rev-vdW-DF2 gives TaNbSn₃S₇Se₃ in #8 a V/N of 23.6 Å³/atom. PET-OMat-S (machine-learned potential) gives SrYAuSe₃ in #11 a V/N of 26.4 Å³/atom. PET-OMAD-S (machine-learned potential) predicts that AgAuSn₈ in #21 has a V/N of 24.8 Å³/atom. HSE06+D3 gives stibnite Sb2S3 in Pnma a V/N of 24.6 Å³/atom. Experimentally, it has a volume of 24.41 Å³/atom (diffraction).